First-principles data

[GGA-PBEsol] rhombohedral Sc₂Y₂GaN₅ [R3̄m] (remark: without LO-TO splitting): top zone-centre optical mode = 614 cm^-1
[PET-OMat-S (machine-learned potential)] trigonal IrCoCu₂Al₆ [P3m1] (remark: without LO-TO splitting): top zone-centre optical mode = 381 cm^-1
[GGA-PBEsol] NaCl, +1.5% biaxial strain in the (110) plane (remark: without LO-TO splitting): top zone-centre optical mode = 166 cm^-1 [measured: NaCl (Fm-3m): highest zone-centre phonon 164 cm⁻¹ (film, far-infrared transmission)]
[SevenNet-l3i5 (machine-learned potential)] tetragonal Ba₂CoNi₃P₈ [P4̄m2] (remark: without LO-TO splitting): top zone-centre optical mode = 437 cm^-1
[MACE-MPA-0 (machine-learned potential)] YLuTi2O7 [C2] (remark: without LO-TO splitting): top zone-centre optical mode = 770 cm^-1
[SevenNet-0 (machine-learned potential)] monoclinic Ga₃Al₂N₄As [Cm] (remark: without LO-TO splitting): top zone-centre optical mode = 561 cm^-1
[MACE-MPA-0 (machine-learned potential)] TaPt2 [Fd-3m] (remark: without LO-TO splitting): top zone-centre optical mode = 243 cm^-1
[SevenNet-l3i5 (machine-learned potential)] tetragonal CrCu₃ [I4/mmm] (remark: not the ground state; without LO-TO splitting): top zone-centre optical mode = 222 cm^-1
[DFT-LDA] tetragonal Li₂MgCdBi₂ [P4̄m2] (remark: without LO-TO splitting): top zone-centre optical mode = 308 cm^-1
[MACE-MPA-0 (machine-learned potential)] trigonal YSc₂S₃ [P3̄m1] (remark: without LO-TO splitting): top zone-centre optical mode = 277 cm^-1
[GGA-PBEsol] orthorhombic Mg₅TeSe₄ [Immm] (remark: without LO-TO splitting): top zone-centre optical mode = 290 cm^-1
[DFT-LDA] TiN (remark: without LO-TO splitting): top zone-centre optical mode = 550 cm^-1
[PET-OMAD-S (machine-learned potential)] triclinic Ba₁₀N₄SeS₃ [P1] (remark: without LO-TO splitting): top zone-centre optical mode = 372 cm^-1
[PET-OMat-S (machine-learned potential)] orthorhombic In₆AsSb₅ [Pmm2] (remark: without LO-TO splitting): top zone-centre optical mode = 193 cm^-1
[SevenNet-l3i5 (machine-learned potential)] ScSb2O4Cl [P4/mmm] (remark: without LO-TO splitting): top zone-centre optical mode = 536 cm^-1
[GGA-PBEsol] tetragonal InBi [P4/nmm], +4.5% biaxial strain in the (100) plane, other dimensions held (remark: without LO-TO splitting): top zone-centre optical mode = 112 cm^-1
[MACE-MPA-0 (machine-learned potential)] orthorhombic Rb₂Ag₂HfO₄ [C222] (remark: without LO-TO splitting): top zone-centre optical mode = 640 cm^-1
[r²SCAN] tetragonal Fe₂InSi [P4/mmm] (remark: doubtful: it relaxed to a cell whose proportions differ from the given one's by over 8%; without LO-TO splitting): top zone-centre optical mode = 303 cm^-1
[rev-vdW-DF2] LuSeCl [Pmmn] (remark: without LO-TO splitting): top zone-centre optical mode = 245 cm^-1
[MACE-MPA-0 (machine-learned potential)] monoclinic Al₂Ga₂SnO₈ [C2/m] (remark: without LO-TO splitting): top zone-centre optical mode = 783 cm^-1
[BEEF-vdW] trigonal ZrHfSnTe₆ [P3m1] (remark: without LO-TO splitting): top zone-centre optical mode = 201 cm^-1
[BEEF-vdW] trigonal Al₂Ga₂SSe₅ [P3̄m1] (remark: without LO-TO splitting): top zone-centre optical mode = 378 cm^-1
[GGA-PBEsol] cubic Sr₂BiTaO₆ [Fm3̄m] (remark: without LO-TO splitting): top zone-centre optical mode = 837 cm^-1
[MACE-MPA-0 (machine-learned potential)] tetragonal Hf₅MoCu₂ [I4/mmm] (remark: without LO-TO splitting): top zone-centre optical mode = 136 cm^-1
[MACE-MPA-0 (machine-learned potential)] CdMg3O4 [Pmm2] (remark: without LO-TO splitting): top zone-centre optical mode = 530 cm^-1
[GGA-PBEsol] orthorhombic Cu₂In₃Sn [Cmmm] (remark: without LO-TO splitting): top zone-centre optical mode = 154 cm^-1
[MACE-MPA-0 (machine-learned potential)] tetragonal MnCo₄Ni₄ [I4/mmm] (remark: without LO-TO splitting): top zone-centre optical mode = 235 cm^-1
[MACE-MPA-0+D3(BJ) (machine-learned potential)] monoclinic ZnAl₂ZrN₄ [Pm] (remark: without LO-TO splitting): top zone-centre optical mode = 727 cm^-1
[MACE-MPA-0+D3(BJ) (machine-learned potential)] C10H8 [P21/c], at 0.5 GPa (remark: doubtful: it relaxed to a cell whose proportions differ from the given one's by over 8%; without LO-TO splitting): top zone-centre optical mode = 3167 cm^-1
[HSE] hexagonal ZrTaSi [P6̄2m] (remark: without LO-TO splitting): top zone-centre optical mode = 461 cm^-1
[PET-OMAD-S (machine-learned potential)] orthorhombic Pt₅Zn₃ [Pbam] (remark: without LO-TO splitting): top zone-centre optical mode = 219 cm^-1
[PET-OMAD-S (machine-learned potential)] tetragonal In₇AsSb₆ [I4̄m2] (remark: without LO-TO splitting): top zone-centre optical mode = 193 cm^-1